DFT results

We ran r2SCAN+U on MnMoO₄ [#4] and found that its total magnetic moment per atom is 0.83 Bohr magnetons per atom.
When CrCoIrPdPtZn₃ [#129] is calculated with r2SCAN, the theoretical density is 12.30 g/cm³, the E_hull (compound itself excluded from the hull) is 81 meV per atom, the cohesive energy (E_coh) is 4.01 eV/atom and the DOS at the Fermi level is 0.46 per eV per atom.
We ran r2SCAN on BiMoO₄ [#15] (remark: not an altermagnet) and found that its spin polarisation of the current along its most favourable direction is 0.00 %, its maximum altermagnetic spin splitting is 0.00 eV and its average altermagnetic spin splitting is 0.000 eV.
We ran r2SCAN+rVV10 on Ti₂SnO₅ [#107] and found that its total magnetic moment per atom is 0.00 Bohr magnetons per atom.
We ran r2SCAN on La₃NiGe₂ [#62] and found that its total magnetic moment per atom is 0.15 Bohr magnetons per atom.
When LiMnF₃ [#161] is calculated with r2SCAN+U, the E_f is -3.03 eV/atom.
We ran r2SCAN on Fe13Zr2O20 [I-4] and found that its largest local moment is 3.57 μ_B, its saturation magnetization is 0.85 T and its energy advantage of parallel spin alignment over the best alternative arrangement is -145 meV per magnetic atom.
We ran r2SCAN+U on ZnNiO2 [R-3m] and found that its largest local moment is 1.69 μ_B, its saturation magnetization is 0.00 T and its energy advantage of parallel spin alignment over the best alternative arrangement is -6.5 meV per magnetic atom.
When W4B [Cmcm] is calculated with r2SCAN, the theoretical density is 18.08 g/cm³, the E_hull (compound itself excluded from the hull) is 16 meV per atom, the cohesive energy (E_coh) is 7.76 eV/atom and the DOS at the Fermi level is 0.39 per eV per atom.
We ran r2SCAN on MnPdPt [#123] and found that its theoretical density is 13.33 g/cm³, its E_hull (compound itself excluded from the hull) is -1 meV per atom, its cohesive energy (E_coh) is 4.87 eV/atom and its DOS at the Fermi level is 0.61 per eV per atom.
When Y₄O₅ [#24] is calculated with r2SCAN+rVV10, the E_f is -3.58 eV/atom.
We ran r2SCAN+rVV10 on BaSbAs2 [C2/m] and found that its total magnetic moment per atom is 0.00 Bohr magnetons per atom.
When GeTeSe [#12] is calculated with r2SCAN+rVV10, the E_f is -0.12 eV/atom.
When the (11-20) surface of Zr₃O [#182] is calculated with r2SCAN, the γ_surf is 1.87 J/m^2.
When ScTa₃N₆ [#8] is calculated with r2SCAN, the theoretical density is 8.25 g/cm³, the E_hull (compound itself excluded from the hull) is 93 meV per atom and the cohesive energy (E_coh) is 7.03 eV/atom.
We ran r2SCAN+rVV10 on FeHfNS₂ [#156] and found that its mean atomic volume is 16.2 Å³/atom.
When MnNb7S4 [P4mm] (double counting: fixed, bands: pbesol, kelvin: 600) is calculated with PBEsol+DMFT at 600 K with a fixed double counting, paramagnetic, the charge gap of the paramagnetic DMFT solution is 0.0 eV, the DMFT persistent local moment is 2.27 μ_B and the DMFT local moment μ_loc (instantaneous) is 2.87 μ_B.
When ScFeSi [#62] is calculated with r2SCAN, the theoretical density is 4.64 g/cm³, the E_hull (compound itself excluded from the hull) is -5 meV per atom, the cohesive energy (E_coh) is 5.06 eV/atom and the DOS at the Fermi level is 0.41 per eV per atom.
We ran r2SCAN+U on Cu₃V₂O₈ [#166] and found that its theoretical density is 4.93 g/cm³ and its E_hull (compound itself excluded from the hull) is 75 meV per atom. Measurements on Cu3V2O8 (mcbirneyite, P-1) find a density of 4.5 g/cm³ (calculated from X-ray cell).
We ran r2SCAN+rVV10 on Zn₂TiTe₄ [#3] and found that its mean atomic volume is 27.6 Å³/atom.
When BaPdSc₂O₆ [#149] is calculated with r2SCAN, the theoretical bandgap energy is 2.39 eV.
When Cr3TeSe2 [P63/mmc] is calculated with r2SCAN+rVV10, the largest local moment is 3.78 μ_B, the saturation magnetization is 1.15 T, the abs(P(E_F)) is 100 % and the energy advantage of parallel spin alignment over the best alternative arrangement is 12 meV per magnetic atom.
When NaLiGe₂ [#122] (no spin) is calculated with r2SCAN, the theoretical minimum direct band gap is 1.37 eV.
When AlTi3S6 [P-1] is calculated with r2SCAN, the largest local moment is 0.72 μ_B, the saturation magnetization is 0.00 T and the energy advantage of parallel spin alignment over the best alternative arrangement is -16 meV per magnetic atom.
We ran r2SCAN+rVV10 on Ni2Bi [Pmma] (remark: the magnetic order is undecided) and found that its largest local moment is 0.88 μ_B, its saturation magnetization is 0.27 T, its abs(P(E_F)) is 59 % and its energy advantage of parallel spin alignment over the best alternative arrangement is 0.0 meV per magnetic atom.
When CdGa₂Te₄ [#113] is calculated with r2SCAN, the total magnetic moment per atom is 0.00 Bohr magnetons per atom.
When BaFe₂O₄ [#9] is calculated with r2SCAN+U, the shear elastic modulus is 33 GPa and the modulus of elasticity is 89 GPa.
When VNi₃P₃ [#63] is calculated with r2SCAN+rVV10, the total magnetic moment per atom is 0.00 Bohr magnetons per atom.
We ran r2SCAN+rVV10 on AuRe₃Se₄ [#2] and found that its theoretical density is 10.73 g/cm³, its E_hull (compound itself excluded from the hull) is 108 meV per atom and its cohesive energy (E_coh) is 5.06 eV/atom.
When MgSc2S4 [C2/m] is calculated with r2SCAN, the mean atomic volume is 19.1 Å³/atom. Experimentally, MgSc2S4 (Fd-3m) has a volume of 21.43 Å³/atom (diffraction).
We ran r2SCAN+U on Mn₂AlO₂F₃ [#8] and found that its theoretical density is 4.00 g/cm³ and its E_hull (compound itself excluded from the hull) is 50 meV per atom.
When VO₂ [#31] is calculated with r2SCAN+U, the energy advantage of parallel spin alignment over the best alternative arrangement is 4 meV per magnetic atom.